Calculated properties

crystal & space group & case & method & VBM depth below vacuum [eV] & measured \\
\hline
BAs & - & (110) film, about 14 Å thick & PBEsol & 5.1 & - \\
rocksalt potassium chloride (001) & - & d_slab = 9.4 Å & r2SCAN & 6.5 & KCl (Fm-3m): ionisation energy = 8.6 eV (slow-electron absorption) \\
antifluorite lithium selenide (111) & - & d_slab = 13.7 Å & HSE06 & 5.2 & - \\
Al₅P₂As₃ (112̄0) & No. 160 & d_slab = 8.0 Å & vdW-DF2 & 5.6 & - \\
BeZnO₂ (112̄0) & No. 156 & d_slab = 5.9 Å & rSCAN & 6.5 & - \\
HfTiS₂Se₂ & No. 6 & isolated sheet, 2L & r2SCAN+rVV10 & 5.7 & - \\
Cs₂PdI₆ (100) & No. 139 & d_slab = 9.2 Å & PBE & 5.8 & - \\
HZO & - & (010)-oriented slab, ~10 Å thick, indexed on the ordered crystal's axes, outermost O replaced by S & LDA & 7.2 & - \\